Computed values

At the HSE06@PBE level, the rubidium potassium gold sulfide RbKAu6S4 in Cm shows a calculated VBM–CBM gap of 2.10 eV.

According to GGA-PBEsol, Pb2SSe in C2/m has a G_VRH of 31.23 GPa, an E_Hill of 79.16 GPa, a ν_VRH of 0.267, a longitudinal wave speed cL in a polycrystal of 3.491 km s⁻¹ and an isotropic aggregate VS of 1.967 km s⁻¹.

At the GGA-PBE level, the silver yttrium oxide AgYO2 in R-3m (on the lattice of KYO2) shows a lowest optical phonon frequency at Γ (imaginary shown as negative) of -58.58 cm⁻¹, a direction-averaged optical dielectric constant of 5.770 and a n∞ (orientational average) of 2.402.

At the MACE-MPA-0 (machine-learned potential) level, the Cu-Ag-Sn compound Cu2AgSn in Fm-3m shows a cell volume per atom of 16.1 Å3/atom.

According to GGA-PBE, K2SbNbO6 in Fm-3m has a mass density of 4.971 g/cm³, an average nearest-neighbor distance ⟨dNN⟩ of 2.172 Å, a cell length a of 8.039 Å and a mean Sb-site bond distance (CN = 6) of 2.018 Å.

At the HSE06@PBE level, PbAg2GeTe4 in Ama2 (-2.4% biaxial strain in the (001) plane) shows a calculated VBM–CBM gap of 0.90 eV.

According to revPBE, ZrLaNO2 in Pmma (at 2.5 GPa) has a calculated VBM–CBM gap of 1.42 eV. As measured, ZrLaNO2 (Pnma) at ambient pressure has a band gap of 2.8 eV.

At the GGA-PBE level, the Zr-Co-Cd compound Zr4Co2Cd5 in P2/m shows a cell length a of 7.545 Å, a b lattice parameter of 3.292 Å, a unit-cell edge length c of 9.046 Å and an interaxial angle β in the conventional cell of 93.90 degrees.